Task: estimate the vdW-DF-cx result for LiFeF$_{6}$ (space group No. 148) (remark: doubtful).
Answer: hole mass (harmonic mean over directions) 6.293 m_e

Task: estimate the HSE06 hybrid DFT result for La$_{6}$YSe$_{8}$ (space group No. 225).
Answer: energy of formation -2.21 eV/atom

Q: What does DFT (PBEsol) give for Sc2InGa2N5 (space group R3m) (at 1.5 GPa)?
A: The calculated band gap is 0.78 eV.

Q: What does GW (G0W0@PBE) give for lonsdaleite (C) (space group No. 194)?
A: The calculated band gap is 4.61 eV.
Experimentally, C (diamond, Fd-3m) has a band gap of 5.4 eV (0 K).

Task: estimate the DFT (PBEsol) result for Ba3V2O8 (space group R-3m).
Answer: volume 15.6 Å³/atom
Experiment gives it a volume of 15.88 Å³/atom (diffraction).

Task: estimate the DFT (PBEsol) result for Cu2CdGeSeS3 (space group P1) (P1 order with 67% unlike pairs).
Answer: energy relative to the Cm order with 67% unlike pairs 13.27 meV/atom

Task: estimate the rVV10 result for C$_{6}$H$_{8}$Cl$_{2}$N$_{2}$Pd (space group No. 13) (biaxially strained by +2% in the (010) plane).
Answer: energy relative to the unstrained cell 1.065 meV/atom and mean in-plane stress, positive in tension 0.701 GPa

Q: What does r2SCAN meta-GGA give for TiVCr$_{2}$N$_{4}$ (space group No. 25) (4.5 GPa) (remark: doubtful: two programs disagree under PBEsol)?
A: The reflectance at 589 nm is 41.20 %, the extinction coefficient at 589 nm is 2.183 and the extinction coefficient at 193 nm is 1.715.